At the DFT-r2SCAN level, orthorhombic Au2GeSe3 in Cmc21 shows a hole mass (harmonic mean over directions) of 0.715 m_e. According to AM05, YLiO2 in P63/mmc has a hole mass (harmonic mean over directions) of 1.308 m_e. According to r2SCAN+D3(BJ), orthorhombic AgC4N3 in Ima2 (-0.8% biaxial strain parallel to (010)) (remark: doubtful) has a hole mass (harmonic mean over directions) of 1.450 m_e. At the DFT-r2SCAN level, Ba4Au2SbP in P2/m (remark: doubtful) shows a hole mass (harmonic mean over directions) of 0.713 m_e. According to MVS, RbPbP in P63mc has a hole mass (harmonic mean over directions) of 0.559 m_e. According to DFT (LDA), chalcopyrite AgGaS2 in I-42d has a hole mass (harmonic mean over directions) of 0.308 m_e, a shear modulus (Hill average) of 20.46 GPa, a Young's modulus (Hill average) of 56.42 GPa, an elastic constant C11 of 99.21 GPa and an elastic constant C12 of 72.60 GPa. When it is measured, the shear modulus is 19 GPa, the Young's modulus is 52 GPa, the C11 is 87.9 GPa (tetragonal, single crystal, 298 K) and the C12 is 58.4 GPa (tetragonal, single crystal, 298 K). At the DFT-r2SCAN level, rhombohedral Fr3Cs2AgSbP in R3m shows a hole mass (harmonic mean over directions) of 0.883 m_e. At the DFT-r2SCAN level, monoclinic ordered Ba0.25Ca0.75O3 in C2 shows a hole mass (harmonic mean over directions) of 2.586 m_e and a median energy of the optical transitions of 10.54 eV. At the BLYP+D3 level, monoclinic C3H9ClSi in P21/m (pressurized to 1 GPa) (remark: doubtful) shows a hole mass (harmonic mean over directions) of 1.892 m_e. At the DFT (LDA) level, hexagonal CaMgPH in P63mc shows a hole mass (harmonic mean over directions) of 0.489 m_e. At the r2SCAN+rVV10 level, C20H8I2Mn2O8S2 in P-1 (remark: doubtful) shows a hole mass (harmonic mean over directions) of 3.332 m_e. According to DFT (LDA), trigonal PbSb2O6 in P-31m has a hole mass (harmonic mean over directions) of 0.674 m_e. According to vdW-DF-C09, monoclinic BaLaBS4 in C2/m has a hole mass (harmonic mean over directions) of 0.869 m_e. At the DFT-r2SCAN level, tetragonal CaB2S4 in I4/m (remark: doubtful) shows a hole mass (harmonic mean over directions) of 1.065 m_e. At the PBEsol+D3(BJ) level, a sheet of Sb2SeS2 shows a hole mass (harmonic mean over directions) of 0.708 m_e. At the r2SCAN+rVV10 level, orthorhombic CSe2 in Pnma shows a hole mass (harmonic mean over directions) of 1.614 m_e. At the vdW-DF2 level, orthorhombic perovskite KNbO3 (pressurized to 10 GPa) (remark: doubtful) shows a hole mass (harmonic mean over directions) of 1.500 m_e. According to DFT-PBEsol, tetragonal ordered CuIn0.5Ga0.5S2 in I-42m (remark: doubtful: the gap is so narrow that the bands may be inverted) has a hole mass (harmonic mean over directions) of 0.192 m_e. At the DFT-r2SCAN level, monoclinic CaSeF in C2/m shows a hole mass (harmonic mean over directions) of 2.686 m_e. At the MGGAC level, triclinic C15H26O3S in P1 (remark: doubtful) shows a hole mass (harmonic mean over directions) of 4.643 m_e. At the DFT-r2SCAN level, orthorhombic Ca2BiGaS5 in Cmc21 (pressurized to 6 GPa) shows a hole mass (harmonic mean over directions) of 0.611 m_e. At the DFT-PBEsol level, AlH3 in R-3c (at 10 GPa) shows a hole mass (harmonic mean over directions) of 0.712 m_e. At the LAK level, trigonal Sn2Sb2Te5 in P-3m1 (remark: doubtful: the gap is so narrow that the bands may be inverted) shows a hole mass (harmonic mean over directions) of 0.083 m_e. At the TASK level, orthorhombic PbCO3 in Pmmn (pressurized to 8 GPa) (remark: doubtful) shows a hole mass (harmonic mean over directions) of 2.505 m_e. According to HLE16, orthorhombic ordered Sc0.25Al0.5Ga0.25N in Cmmm has a hole mass (harmonic mean over directions) of 0.657 m_e. At the HLE17 level, trigonal PbBeZn2S4 in P3m1 shows a hole mass (harmonic mean over directions) of 0.680 m_e. According to DFT (LDA), rhombohedral LiScPb2O6 in R3 (remark: doubtful) has a hole mass (harmonic mean over directions) of 2.423 m_e. At the DFT-PBEsol level, trigonal LaNiO6Cl in P312 (remark: not the ground state; doubtful) shows a hole mass (harmonic mean over directions) of 4.359 m_e. According to DFT-r2SCAN, WSe2 in P-6m2 (+5.4% shear strain between [11-20] and [1-100]) has a hole mass (harmonic mean over directions) of 0.932 m_e. When WSe2 (1H monolayer, P63/mmc) is measured, the hole mass is 0.4 m_e (monolayer, doped, scanning SET compressibility). According to optB88-vdW, monoclinic C7H3F2N in P21/m (pressurized to 3 GPa) (remark: doubtful) has a hole mass (harmonic mean over directions) of 2.578 m_e. At the DFT (LDA) level, hexagonal MoSe2 in P-6m2 shows a hole mass (harmonic mean over directions) of 1.182 m_e. Measurements on MoSe2 (phase not stated) find a hole mass of 0.75 m_e (monolayer, spin-resolved, heavier of two spin-split valence bands). At the rVV10 level, C2N2S in Pbca shows a hole mass (harmonic mean over directions) of 2.600 m_e.